[HSEsol] ordered Hg₀.₅Zn₀.₅Se, (100) slab, about 11 Å thick ({10-10} on the underlying hexagonal axes), with Te for the outermost Se: calculated lowest direct band-gap energy E_dir = 1.169 eV
[r²SCAN] trigonal CaZnO₂ (101̄0) surface (P3₁21), 11.0 Å film: calculated lowest direct band-gap energy E_dir = 2.781 eV
[r²SCAN] ordered GaP₀.₅As₀.₅, (110) slab, about 10 Å thick, with Sb for the outermost As: calculated lowest direct band-gap energy E_dir = 0.865 eV
[HISS] GaAl4AsSb4 (R3m), (11-20) surface, 6.4 Å film: calculated lowest direct band-gap energy E_dir = 0.937 eV
[HISS] monoclinic Hf₂SnSSe₅ (Cm), two-dimensional structure, 1 layer: calculated lowest direct band-gap energy E_dir = 1.922 eV
[PBEsol] monoclinic CdGeO₃ (001) surface (C2/c), 7.9 Å film: calculated lowest direct band-gap energy E_dir = 1.043 eV
[MS2] CaSnF6 (Fm-3m), (001) surface, 12.7 Å film: calculated lowest direct band-gap energy E_dir = 5.510 eV
[mBEEF] trigonal YAgSe₂ (112̄0) surface (P3̄m1), 12.1 Å film: calculated lowest direct band-gap energy E_dir = 2.111 eV
[HISS+SOC] tetragonal PbB₂Se₄ (100) surface (I422), 7.4 Å film: calculated lowest direct band-gap energy E_dir = 2.145 eV
[HSE12s] rhombohedral CoCl₃ (R3̄), two-dimensional structure, 3 layers: calculated lowest direct band-gap energy E_dir = 3.755 eV
[r2SCAN+rVV10] Sb2S3 (P21/m), sheet, 1 layer: calculated lowest direct band-gap energy E_dir = 1.306 eV; vs measured: bulk Sb2S3 (Pnma): smallest direct gap = 1.72 eV (single crystal, direct, optical absorption)
[HSE06] YScIn2N4 (P21/m): calculated lowest direct band-gap energy E_dir = 2.222 eV
[HSEsol] monoclinic SbS₂ (C2/m), two-dimensional structure, 4 layers: calculated lowest direct band-gap energy E_dir = 1.647 eV
[GW (G0W0@HSE06)] gray As (R-3m), sheet, 1 layer: calculated lowest direct band-gap energy E_dir = 3.733 eV; vs measured: bulk As (Cmce): band gap = 0.29 eV (quoted from a scanning tunnelling study)
[HSEsol] monoclinic Cu₂HgSiSeTe₃ (Cm): calculated lowest direct band-gap energy E_dir = 0.705 eV
[HSE06] monoclinic BaSr₅O₆ (010) surface (C2/m), 16.5 Å film: calculated lowest direct band-gap energy E_dir = 2.751 eV
[HSE06] orthorhombic ordered ZnSn₀.₅Si₀.₅N₂ (010) surface (Pmn2₁), 11.2 Å film: calculated lowest direct band-gap energy E_dir = 2.496 eV
[HSE06] orthorhombic Tl₂Cu₂SnSe₄ (110) surface (Fmm2), 4.0 Å film: calculated lowest direct band-gap energy E_dir = 1.796 eV
[HSEsol] orthorhombic In₂AlNP₂ (010) surface (Imm2), 9.8 Å film: calculated lowest direct band-gap energy E_dir = 0.718 eV
[HSE06] epsilon-In₂S₃ (101̄0) surface, 7.6 Å film: calculated lowest direct band-gap energy E_dir = 2.518 eV; vs measured: bulk In2S3 (β, I41/amd): smallest direct gap = 2.0 eV (300 K, optical)
[HSEsol] monoclinic MgSn₃O₄ (C2/m), two-dimensional structure, 2 layers: calculated lowest direct band-gap energy E_dir = 2.259 eV
[HSE06] hexagonal CsIrS₂ (112̄0) surface (P6₃/mmc), 9.4 Å film: calculated lowest direct band-gap energy E_dir = 1.404 eV
[HSE06] orthorhombic CaSn₂Te₃ (001) surface (Immm), 13.4 Å film: calculated lowest direct band-gap energy E_dir = 0.651 eV
[HSEsol] trigonal MgBe₂P₂ (101̄1) surface (P3̄m1), 14.0 Å film: calculated lowest direct band-gap energy E_dir = 2.382 eV